First-principles data

PET-OMAD-S+D3(BJ) (machine-learned potential) predicts that neutral S on the Se site in CdHgSSe (space group Pmn2<sub>1</sub>) (32-atom cell, chemical potentials of the pure elements) has a formation enthalpy of -0.33 eV. r2SCAN+rVV10 predicts that a substitutional As impurity at the Al site in Heusler TaCo<sub>2</sub>Al (1 out of 8) has a DOS near E<sub>F</sub> (about ±0.4 eV) of 0.150 states/eV per atom, a spin polarisation near the Fermi level of 95.90 %, a cell spin magnetic moment of 18 Bohr magnetons and a largest atomic spin magnetic moment of 1.261 Bohr magnetons. r2SCAN+SOC predicts that Zr<sub>6</sub>N<sub>5</sub> (space group C2/m) has a DOS near E<sub>F</sub> (about ±0.4 eV) of 0.359 states/eV per atom. HSEsol predicts that ferroelectric LiTaO<sub>3</sub> has a calculated largest eigenvalue gap in the neighborhood of the Fermi level of 5.353 eV and a calculated electronic gap between occupied and empty levels of 5.353 eV. Experimentally, it has a band gap of 4.5 eV (UV absorption edge). HSE06 gives the (110) Ti<sub>5</sub>Pt<sub>4</sub>Pd surface (space group P4/mmm) (slab thickness = 5.9 Å) a calculated band gap E<sub>g</sub> of 0.00 eV. PBEsol predicts that Pt5NiCu4 (space group P4/mmm) has a net magnetization of 0.16 μB per atom. r2SCAN+SOC predicts that Au (space group Fm-3m) has a DOS near E<sub>F</sub> (about ±0.4 eV) of 0.286 states/eV per atom. optB86b-vdW+SOC predicts that the (100) BaMnIrAs<sub>2</sub> surface (space group I-4m2) (slab thickness = 3.9 Å) (remark: not the ground state; doubtful: it includes the strain energy of another functional's geometry) has a specific surface energy of 1.08 J/m2. HSE06 predicts that a neutral S vacancy in YAlO<sub>2</sub>S (space group P4mm) (40 atoms per supercell) has a largest displacement of a host atom of 0.253 Å. PBEsol predicts that the (001) V<sub>3</sub>CrMn surface (space group Cmcm) (slab thickness = 8.1 Å) has a calculated band gap E<sub>g</sub> of 0.00 eV. r2SCAN gives BaCuCrTeS<sub>2</sub> (space group P2<sub>1</sub>/m) (remark: doubtful) an orientationally averaged effective hole mass (harmonic average) of 1.104 m_e. HSE06 gives a substitutional P impurity at the O site in ScOF (space group Pnma) (1 out of 16) a calculated largest eigenvalue gap in the neighborhood of the Fermi level of 2.311 eV, a calculated electronic gap between occupied and empty levels of 1.786 eV, a cell spin magnetic moment of 1 Bohr magnetons and a largest atomic spin magnetic moment of 0.493 Bohr magnetons. HSE06 gives PtGe<sub>2</sub> (space group Pnnm) a DOS near E<sub>F</sub> (about ±0.4 eV) of 0.295 states/eV per atom. SOGGA gives Ti9ZnIn2 (space group P4/mmm) a DOS near E<sub>F</sub> (about ±0.4 eV) of 1.300 states/eV per atom. LDA predicts that the (001) BaHfSe<sub>3</sub> surface (space group Cmcm) (slab thickness = 13.0 Å) has a calculated direct band gap of 0.936 eV. LDA gives Cu<sub>3</sub>AsSe<sub>4</sub> (space group Pmn2<sub>1</sub>) a DOS near E<sub>F</sub> (about ±0.4 eV) of 0.368 states/eV per atom.